Simulation summary

PBEsol ΔSCF on r2SCAN+rVV10 geometries gives an Al atom (bonded to 3 Br, and to O of the surface) of intact adsorbed AlBr3 on OH-terminated α-cristobalite SiO2(101) bearing 4.9 single Si–OH groups per square nanometer (adsorbed at an areal density of 0.61/nm²) (remark: its lab check passed, but had no case like this; its calibration, in a metal, may not carry over) an Al 2p3/2 binding energy (referenced to the vacuum level of the adsorbate-free surface, calibrated to one measured line) of 80.68 eV.
LAK ΔSCF on r2SCAN geometries gives an O atom (neighbours Ga at 1.89 Å (which has 5 O), Zn at 1.96 Å (4 O), Zn at 2.02 Å (4 O)) in a-In–Ga–Zn–O with cation ratio In:Ga:Zn = 2:1:3 (defect-free, melt-quenched sample 1) (remark: not checked against measurements; a learned potential made the glass) an oxygen 1s core-level binding energy minus its mean value in the film without defects of 0.17 eV.
rev-vdW-DF2 gives the band of the Mo-Cl stretch of Cl bonded to Mo (mixed with the skeletal bend at Mo bonded to Cl and three O; one mode per cell) at the reacting site after the step O-H* + MoO2Cl2 → O-MoO2Cl* + HCl on dimerized Ge(100)-(2×1) slab with one Ge–OH and one Ge–H bond per dimer (all Ge–OH on the same side of the row) (cell area 1.3 nm²) (remark: the product may have lower forms) a mean bond length ⟨r⟩ of the stretching bonds of 2.312 Å.
TASK on r2SCAN geometries gives heavily Ti-doped ZnO (P6₃mc) at a doping level of 8.8×10²⁰ cm⁻³ (2.08% of Zn replaced) (periodic dopants in the neutral charge state, lattice vectors of the r2SCAN-relaxed undoped host, spin-orbit effects omitted) (remark: not checked against measurements) a mean energy of the second-lowest minority-spin Ti d level in the conduction band (above the valence band edge) of 4.98 eV, a bottom of the second-lowest minority-spin Ti d level in the conduction band (above the valence band edge) of 4.54 eV, a top of the second-lowest minority-spin Ti d level in the conduction band (above the valence band edge) of 5.40 eV, a filling of the second-lowest minority-spin Ti d level in the conduction band of 0.0 % and a share on Ti of the second-lowest minority-spin Ti d level in the conduction band of 61 %.
scalar-relativistic ωB97M-V predicts that an isolated pair of neutral P and Pt atoms (lowest electronic state found, head-on collision, by centre-of-mass energy) (remark: not checked against measurements) has a distance of closest approach at 300 eV of 0.820 Å, a distance of closest approach at 1000 eV of 0.584 Å and a distance of closest approach at 3000 eV of 0.4104 Å.
HSE06 on r2SCAN geometries predicts that a Ga atom (bonded to 4 O; 2.95 Å from the defect) at interstitial H (charge -1; as a hydroxyl; nearest metals Zn at 2.6 Å, In at 2.7 Å, Ga at 2.7 Å, Zn at 2.8 Å and Ga at 2.9 Å) in amorphous InGaZnO4 of low density (4.75 g/cm³) (remark: such values missed their lab check; a learned potential made the glass; metals trap two of the electrons, and in HSE06 such forms are almost never as stable as charge +1; includes a lasting rearrangement of the glass; the sign means little, as η is near 1) has a gallium-71 quadrupolar coupling C_Q of -22.7 MHz.
DD-r2SCAN predicts that a missing carbon atom complexed with a boron-for-silicon substitution in 4H-SiC (lowest-energy configuration for each charge state) (remark: not checked against measurements) has a relaxation volume in charge state 0 of -6.3 Å^3, a formation energy sensitivity to equibiaxial tensile strain in the (001) plane for the defect with charge 0, ∂E_form/∂ε of 232 meV/%, a strain sensitivity of the defect formation energy under [100] uniaxial tensile stress, signed minimum over orientations (q = 0) of 31 meV/% and a highest slope of formation energy vs. tensile strain among defect orientations, uniaxial stress along [100], charge 0 of 215 meV/%.
r2SCAN+rVV10 predicts that the reaction Ru(EtCp)* + H2 → RuH(EtCp)* + H* (with that H on an atom that held the fragment) on a-Ta2O5 (4.7 OH/nm²) after the reaction O-H* + Ru(EtCp)2 → O-Ru(EtCp)* + EtCpH (1.27 nm² supercell) (remark: one patch of a glass that a learned potential made; the slab has a lower form) has a dTS(H–O) of the bond formed in the reaction of 1.36 Å, a dTS(Ru–H) of the bond formed in the reaction of 1.77 Å, a H-H distance at the transition state, for a bond that the reaction breaks of 0.95 Å, a lower bound on ν_imag of the transition state of 637 cm-1 and a zero-point correction to the activation energy measured from the separated reactants of 0.10 eV.
r2SCAN-D4//ωB97X-D3(BJ) gives the gas-phase dissociative electron attachment e⁻ + RhMeCl → RhMe + Cl⁻ (remark: not checked against measurements; a ground state's spin is unsure) a thermodynamic threshold energy at 0 K of -0.11 eV.
HISS predicts that substitutional F at the O site in amorphous In2O3 (former O site (4 × In, originally 2.05, 2.11, 2.20, 2.23 Å), EF at CB edge, vs. 1/2 F2 and 1/2 O2) (remark: a learned potential made the glass; not checked against measurements; one site in one model; the ion has left its site, so it's more like an interstitial near a neutral vacancy) has an energy of formation for charge state -1 of 0.63 eV.
transition-state theory on r2SCAN+rVV10 predicts that the reaction O-H* + HfCp(NMe2)3 → O-Hf(C5H5)(NMe2)2* + HNMe2 (HfCp(NMe2)3 = (cyclopentadienyl)tris(dimethylamido)hafnium) on β-phase Si3N4(0001) covered by 6.0 OH and 6.0 NH per nm² (cell footprint 1.50 nm², gas pressure set to 10 Pa) (remark: this method missed its lab check on sticking probabilities; an upper limit; no saddle was found; the slab has a lower form) has a log10 of the net turnover frequency in s⁻¹ at 150 °C, neglecting competing reactions of 4.1, a log10 of the net turnover frequency in s⁻¹ at 250 °C, neglecting competing reactions of 4.1, a log10 of the net turnover frequency in s⁻¹ at 350 °C, neglecting competing reactions of 4.0 and a log10 of the net turnover frequency in s⁻¹ at 450 °C, neglecting competing reactions of 4.0.
r2SCAN+rVV10 predicts that pseudomorphic Cu on Al(100) has a biaxial misfit strain relative to the film's own fcc (100) plane (tensile positive) of 12.0 % and a lattice mismatch strain of the film against bcc (100) at the same volume per atom (positive if the film is stretched) of -0.2 %.
rev-vdW-DF2 gives the band of the C-H stretch of CH2 bonded to C and N (the lower in wavenumber of 2 such; one mode per cell) at the reacting site after the step O-H* + Hf(NEtMe)4 → O-Hf(NEtMe)3* + HNEtMe on dimerized Si(100)-(2×1) slab with one Si–OH and one Si–H bond per dimer (all Si–OH on the same side of the row) (cell area 1.2 nm²) (remark: the product may have lower forms) a mean bond length ⟨r⟩ of the stretching bonds of 1.113 Å.
rev-vdW-DF2//r2SCAN+rVV10 gives the reaction Sn* + F* + Hhfac(g) → Sn(hfac)* + HF(g) at a top Sn atom (originally bonded to 5 O and 1 F) on fluorinated rutile SnO2(110), with 9.3 F per nm² (1.29 nm² cell) (remark: not checked against measurements; sensitive to the slab's thickness) a reaction energy of the ligand's uptake of 0.42 eV.
As measured, Li1 Pt1 (P-6m2) has a = 2.728, c = 4.226 Å (diffraction). GGA-PBEsol predicts that Li1 Pt1 (P-6m2, hexagonal) has a unit-cell parameter a of 2.719 Å and a c lattice constant of 4.204 Å.
a mean-field microkinetic model on optB88-vdW//rev-vdW-DF2 (worse than guessing on published processes) gives TaSi2-on-TaSi2(10-12) thermal ALD (Si-terminated starting surface, Ta(CH3)3Cl2 pulse, then Si2Cl6 pulse, then H2 pulse) (doses: 10 Pa for 2 s then 100 Pa for 10 s then 100 Pa for 10 s, with 5 s purges) (remark: this model missed its lab check; the model has no sink for the precursor's carbon, so any that stays limits growth; saturation is unsure, as dense layers rebuild the surface; etching, with solid TaC favoured; that may be false, as this functional puts deposition too far uphill; etching may be this functional's error) a net Si growth per cycle at 400 °C of -1.4 atoms/nm² and a net Ta growth per cycle at 400 °C of -0.72 atoms/nm².
r²SCAN predicts that an O atom (bonded to 1 In and 2 Ga; 2.83 Å from the defect) at an O vacancy holding one H (charge -1; as H on metal; the missing O was bonded to 3 Ga; nearest metals Ga at 1.6 Å, In at 1.8 Å, Ga at 2.1 Å, Ga at 3.1 Å and Ga at 3.4 Å) in amorphous indium gallium oxide with an atomic In:Ga ratio of 1:5 (remark: such values missed their lab check; a learned potential made the glass; metals trap two of the electrons, and in HSE06 such forms are almost never as stable as charge +1) has a ¹⁷O C_Q of -6.11 MHz and a quadrupolar asymmetry of 0.20.
transition-state theory on r2SCAN+rVV10 gives H2 adsorbed on AlN(0001), with NH2 on three in four of the top Al atoms and NH3 on the rest, carrying the product of N-H* + MoOCl4 → N-MoOCl3* + HCl (1.00 nm² cell, gas at 10 Pa) (remark: not checked against measurements; the polar slab has an unscreened field; the precursor's own reaction is doubtful; the reference surface relaxed to a lower form) a log10(equilibrium coverage) of the molecularly adsorbed species at 250 °C, as a fraction of sites and with reactions neglected of -7.5.
HSE06 gives an N dangling bond (backed by two Si) near the interface of Si4O5N2 on Si(001) (4.6 Å into the amorphous Si4O5N2 from interface 2, total charge 0, reaction: N-H + H′2 → N-H′ + HH′) (remark: one path at one site in one model; not checked against measurements) a transition state (TS) energy with the non-interacting neutral passivated defect and H2 gas molecule as the reference of 3.26 eV and an energy of the final state with respect to the neutral passivated site alone and a free H2 molecule of 0.13 eV.
r2SCAN+rVV10 gives bare Ir(111) following sulfur adsorption, 1.3 × 10¹⁴ cm⁻² S added (0.76 nm² surface cell) a nbb,broken per simulation cell of 0.0.
B3LYP-D4/C-PCM predicts that the fourth transition state in the aqueous cleavage of the Si-O bond of SiF3-OSi(OH)3 (a cluster model of SiO2) by acid hydrolysis with H3O⁺ (3 further explicit waters, etchant at 1 mol/L, associative path; at this point: Si-O breaks) has a distance between the central Si and the leaving O of 2.487 Å and an abs(ν_imag) of 36 cm-1.
PBEsol on r2SCAN geometries predicts that W_Hf in a-Hf41Si11N48 (avg. over sites) (remark: not checked against measurements; a learned potential made the glass; the electronic state varies in some hops; sites were chosen for an easy hop of the host's atom) has an Em into a neighbouring V_Hf of 1.71 eV and a ΔQ relative to Hf self-diffusion (ΔEm − Eb, vacancy mechanism, Eb > 0 for attraction) of 0.19 eV.
HSE06 on r2SCAN geometries predicts that slip by 1/3[2-1-10] on the (0001) plane in B1 N1 (P6_3mc, hexagonal) (slip between the widely spaced atomic planes (shuffle)) (remark: not checked against measurements) has an unstable stacking-fault energy, relaxed only along the normal of 7798 mJ/m².
a collision-limit estimate on CCSD(T)//PBE0-D3(BJ) gives the gas-phase reaction PtCl2(cod) → PtCl2 + cod (cod: 1,5-cyclooctadiene) (remark: not checked against measurements; spin-orbit coupling is treated only roughly; the program warned about an electronic state) an upper-bound log10 k(p→∞) at 200 °C, with k in s⁻¹ of -16.4, an upper-bound log10 k(p→∞) at 300 °C, with k in s⁻¹ of -10.2 and an upper-bound log10 k(p→∞) at 400 °C, with k in s⁻¹ of -5.8.
RPBE on rescaled r2SCAN geometries gives an unsupported (110) film with a thickness of 0.21 nm, made of Al1 Rh1 (Pm-3m, cubic) (1 monolayer) a max. site magnetic moment of 0.47 μ_B, a minimum atomic magnetic moment m_min (negative when opposite to the largest moment) of -0.01 μ_B and a signed sum of atomic magnetic moments in the 2-atom cell of 0.46 μ_B.
r2SCAN-D4//ωB97X-D3(BJ) predicts that gaseous NbCl5(OH2) (name: aquapentachloroniobium) (remark: not checked against measurements) has a vertical ionisation energy (VIE) of 10.00 eV, an adiabatic ionisation energy of 9.58 eV, a vertical electron affinity of 2.32 eV, an adiabatic electron affinity of 2.82 eV and an E(neutral) − E(anion) at the anion's equilibrium geometry of 3.02 eV.
LAK on r2SCAN geometries gives an O atom (bonded to 4 Ga; to 3 Ga without the defect; 2.88 Å from the defect) at an O vacancy holding one H (charge -1; as H on metal; the missing O was bonded to 3 Ga; nearest metals Ga at 1.3 Å, Ga at 2.0 Å, Ga at 2.4 Å, Ga at 3.0 Å and Ga at 3.5 Å) in amorphous gallium zinc oxide with an atomic Ga:Zn ratio of 5:1 (remark: such values missed their lab check; a learned potential made the glass; metals trap two of the electrons, and in HSE06 such forms are almost never as stable as charge +1) a ¹⁷O C_Q of 4.46 MHz.
scalar-relativistic r2SCAN gives an isolated pair of neutral Zn and Br atoms (lowest electronic state found, head-on collision, by centre-of-mass energy) (remark: not checked against measurements) a distance of closest approach at 1000 eV of 0.588 Å and a distance of closest approach at 3000 eV of 0.4091 Å.
GGA-PBEsol predicts that vacancy-compensated Gd-doped ZrO2 (monoclinic, P21/c) with 6.25% Gd on cation sites and 1.56% vacancies on O sites (epitaxial constraint: polar phase (001), biaxial strain +1%, orientation of lowest energy for this phase, 1 SQS, Zr30Gd2O63) (remark: not checked against measurements) has an energy referenced to the polar Pca21 film of -40.0 meV per formula unit.
PBE0-D3(BJ)//ωB97X-D3(BJ) predicts that ion-pair production in the gas phase (e + W(CO)5(PH3) → PH3⁺ + W(CO)5⁻ + e) (remark: not checked against measurements) has a thermodynamic threshold energy at 0 K of 9.20 eV.
r2SCAN+rVV10//rev-vdW-DF2 gives an adlayer of CH2CHCH2 on Ni-terminated δ-Ni2Si(100) (axes b < a < c) (1.05 nm² cell) (remark: not checked against measurements; a forced packing, past saturation) an average formation energy per adsorbed species at 7.6 per square nanometre, relative to CH4 and H2 in the gas phase of 3.59 eV.
LC-ωPBE-D3(BJ)/SMD//B3LYP-D4 predicts that the aqueous cleavage of the Al-O bond of Al(OH)2(H2O)-OSi(OH)3 (a cluster model of a silicate of Al) by water (3 further explicit waters, in pure water, hydrolysis) (remark: this method missed its lab check; the change with temperature is unreliable; the metal has fewer neighbors than in many solids, so may react far more easily than its film; the metal may hold too few waters; ωB97M-V's barriers on metals are below measured ones; forms with a further bridge, which can be much lower, were left out) has a per-bond log10 TST rate (rate in s⁻¹) in water alone at T = 80 °C of 6.6 and a per-bond log10 TST rate (rate in s⁻¹) in water alone at T = 160 °C of 6.3.